Calculated properties

GaAlB2As3P (space group Pm) was studied in PET-OMat-S (machine-learned potential), where its arithmetic mean of the Voigt and Reuss shear moduli equals 59.83 GPa, its isotropic Young's modulus in the Voigt–Reuss–Hill (VRH) scheme equals 146.7 GPa, its maximum zone-centre vibrational frequency of the computational cell equals 665.6 cm^-1, its mixing enthalpy with respect to Pm GaAlB<sub>2</sub>P<sub>4</sub> and Pm GaAlB<sub>2</sub>As<sub>4</sub> equals -31.09 meV/atom, its Poisson's ratio ν<sub>H</sub> in the Hill approximation equals 0.226 and its hardness (Vickers, empirical estimate) equals 9.034 GPa.
Sr<sub>2</sub>SeH<sub>2</sub> (space group I4/mmm, #139) was studied in DFT (PBEsol), where its hole effective mass (harmonic mean over directions) equals 0.891 m_0, its arithmetic mean of the Voigt and Reuss shear moduli equals 24.18 GPa, its isotropic Young's modulus in the Voigt–Reuss–Hill (VRH) scheme equals 61.32 GPa, its stiffness matrix element C11 equals 104.1 GPa and its stiffness matrix element C12 equals 12.52 GPa.
LiAlS<sub>2</sub> (space group P-4m2, #115) was studied in GAM, where its E<sub>f</sub> equals -0.9 eV/atom.
Within DFT (PBEsol), Au<sub>3</sub>BiSe<sub>4</sub> (space group C2/m, #12) is found to have an atomic volume of 23 Å³/atom.
Within DFT (PBEsol), Nb<sub>4</sub>Mn (space group I4/m, #87) (+3% biaxial strain in the (001) plane, other dimensions held) is found to have a min. optical phonon freq. at Γ (imag. as negative) of 144.3 cm^-1.
Within DFT (PBEsol), Mg<sub>2</sub>YPd<sub>2</sub> (space group I4/mmm, #139) (on the lattice of Mg2YNi2) is found to have a density of states within about 0.2 eV of the Fermi energy of 0.472 states/eV per atom.
Within DFT (PBEsol), Hf3Co6AlIn2 (space group Immm) is found to have a bulk modulus of 178 GPa.
InGa4Sb3P2 (space group Imm2) was studied in HSE06 hybrid DFT, where its E<sub>f</sub> equals -0.3 eV/atom.
CaPbMo<sub>2</sub>O<sub>8</sub> (space group I-4, #82) was studied in DFT (PBEsol), where its bulk modulus equals 77 GPa.
Within DD-r2SCANH, Cs<sub>2</sub>Mg<sub>2</sub>AsSb (space group P4mm, #99) is found to have a calculated minimum direct band gap of 1.945 eV.
Within WC, Be<sub>2</sub>ZnHgSe<sub>4</sub> (space group I-4, #82) is found to have an atomic volume of 21 Å³/atom.
In<sub>2</sub>Al<sub>3</sub>As<sub>2</sub>Sb<sub>3</sub> (space group R3m, #160) (-4.5% biaxial strain in the (0001) plane) was studied in SevenNet-0 (machine-learned potential), where its energy difference ΔE with respect to the unstrained lattice equals 32.38 meV/atom and its average in-plane normal stress (+ tensile, − compressive) equals -4.086 GPa.
Hf2CO (space group P4/mmm) was studied in r2SCAN-L, where its density of states within about 0.2 eV of the Fermi energy equals 0.338 states/eV per atom and its ⟨v<sub>F</sub>⟩ equals 7.832 10⁵ m/s.
chalcopyrite CuGaTe<sub>2</sub> (+3% uniaxial strain along [100]) was studied in HSE06 hybrid DFT (remark: without LO-TO splitting), where its highest optical phonon frequency at Γ equals 207 cm^-1.
Within r2SCAN meta-GGA, MoCo (space group P4/mmm, #123) (+2% biaxial strain in the (001) plane) is found to have a strain component in the direction normal to (001) of -1.665 %.
Pt<sub>5</sub>Zn (space group P4/mmm, #123) was studied in DFT-LDA, where its density of states within about 0.2 eV of the Fermi energy equals 1.281 states/eV per atom.
Within LDA (VWN), TaMoCN (space group R3m, #160) (on the lattice of TaNbCN) is found to have a calculated band-gap energy of 0.0 eV.
Within PBEsol+SOC, La<sub>2</sub>FeZnO<sub>6</sub> (space group R-3, #148) (at 5 GPa) is found to have a density of states within about 0.2 eV of the Fermi energy of 0.551 states/eV per atom, a highest spin moment of any atom of 1.680 μB and a largest absolute orbital contribution to an atom's magnetic moment of 0.064 μB.
Within PET-MAD-S 1.6 (machine-learned potential), Mg4AlNbO8 (space group F-43m) is found to have an arithmetic mean of the Voigt and Reuss shear moduli of 84.03 GPa, an isotropic Young's modulus in the Voigt–Reuss–Hill (VRH) scheme of 214.0 GPa, a stiffness matrix element C11 of 244.8 GPa, a stiffness matrix element C12 of 113.5 GPa, a stiffness matrix element C44 of 99.11 GPa and a Poisson's ratio ν<sub>H</sub> in the Hill approximation of 0.273.
Within HISS, CdHg3Se3Te (space group R3m) is found to have a calculated band-gap energy of 0.5 eV.
Within r2SCAN+SOC, WC-type TaN is found to have an atomic volume of 11 Å³/atom. In experiments on it, the volume is 10.78 Å³/atom (diffraction).
Within r2SCAN meta-GGA, MgHf<sub>2</sub>In (space group C2/m, #12) is found to have a density ρ of 9.701 g/cm³ and an average distance from Hf to its 12 nearest neighbors of 3.108 angstrom.
MnCo (space group Pmma) (at 2 GPa) was studied in r2SCAN meta-GGA, where its atomic volume equals 10 Å³/atom.
TiZn<sub>2</sub>Ga (space group P4/mmm, #123) (on the lattice of VZn2Ga) was studied in r2SCAN meta-GGA, where its min. optical phonon freq. at Γ (imag. as negative) equals 165.5 cm^-1, its ρ<sub>ph</sub>(300 K) in the ab plane equals 7.853 μΩ·cm, its c-axis electron-phonon resistivity at 300 K equals 10.40 μΩ·cm, its electron-phonon mass enhancement parameter λ equals 0.163 and its electronic mean free path at T = 300 K equals 17.74 nm.